DFT results

With r2SCAN meta-GGA, we obtain for Bi3InSe6 (P21/m) a calculated widest DOS gap near the Fermi level EF of 0.661 eV and a calculated energy separation between the highest filled and lowest empty states of 0.661 eV. When Bi1.5In0.5Se3 (alloy, R-3m) is measured, the band gap is 0.6 eV (film, optical).

With PBEsol+SOC, we obtain for an Ag(Cd) center in CdNiF6 (R-3) (1-in-4 replacement) a M_tot per cell of 0.993 μB, a highest spin magnetic moment among all atomic sites of 0.491 μB and a maximum absolute local orbital moment of 0.104 μB.

Calculations on ZnNaRbS2 (C2/c) with r2SCAN meta-GGA yield an enthalpy of formation of -1.23 eV per atom.

With HSE06 hybrid DFT, we obtain for CuNi5 (P4/mmm) (remark: doubtful: the cells may be in different spin or electronic states, so their differences needn't come from the stated change) a D(E) averaged from about 0.2 eV below to about 0.2 eV above EF of 0.417 states/eV per atom, a spin polarization P close to the Fermi level of -48.42 % and a highest spin magnetic moment among all atomic sites of 1.020 μB.

Calculations on the (010) surface of VMoAs4 (Cm) (8.2 Å film) with HSE06 hybrid DFT yield an electron work function of 4.67 eV.

Calculations on I substituting for S (site 3 of 4) in TiMoS2Se2 (Pm) (25% I) with PBEsol+DMFT yield a maximum long-time d-shell magnetic moment in the paramagnetic phase of 0.354 μB and a maximum instantaneous local moment of a d shell of 1.812 μB.

With HSE06 hybrid DFT, we obtain for Ga substituting for Si in Be2SnSiP4 (I-4) (1 in 5) a ΔE_sub of 0.87 eV.

Calculations on Ni3V (Pmmn) with HSE12s yield a calculated band gap Eg of 0.00 eV.

With HSE06 hybrid DFT, we obtain for a (100)-oriented Sc2Se surface (Pnma) (d_slab = 3.6 Å) (remark: doubtful) a calculated band gap Eg of 0.25 eV.

With OFR2, we obtain for a Pd(Si) center in chalcopyrite CdSiAs2 (1-in-8 replacement) a calculated energy separation between the highest filled and lowest empty states of 0.000 eV.

Calculations on a (001)-oriented FeLaF6 surface (Fm-3m) (d_slab = 12.8 Å) with DFT (PBEsol) yield an E_vac − E_CBM of 6.02 eV.

With HSEsol, we obtain for a (100) film of Co2IrHf2 (thickness t ≈ 10 Å (ordered-cell indices), Fe substitution at the outermost Co sites) a D(E) averaged from about 0.2 eV below to about 0.2 eV above EF of 0.378 states/eV per atom, a spin polarization P close to the Fermi level of 32.72 % and a highest spin magnetic moment among all atomic sites of 3.201 μB.

With DFT (PBEsol), we obtain for a P(Te) center (site 2 of 3) in Zn4STe3 (R3m) (1-in-12 replacement) a calculated widest DOS gap near the Fermi level EF of 0.623 eV and a calculated energy separation between the highest filled and lowest empty states of 0.000 eV.

With HSE06 hybrid DFT, we obtain for a Ge(O) center (site 2 of 3) in Nb2BaO6 (Pbam) (1-in-24 replacement) a lattice constant a of 6.018 Å, a b lattice parameter of 11.13 Å, a c of 4.035 Å, an average distance from the dopant site to its 2 nearest neighbors of 2.213 Å and a volume change per atom of 8.649 %.

Calculations on Nb2Se3Te (P-6m2) with r2SCAN+SOC yield a D(E) averaged from about 0.4 eV below to about 0.4 eV above EF of 0.764 states/eV per atom.

With r2SCAN meta-GGA, we obtain for a (110)-oriented Cu2PdTi2 surface (P4/nmm) (d_slab = 4.5 Å) a calculated band gap Eg of 0.00 eV.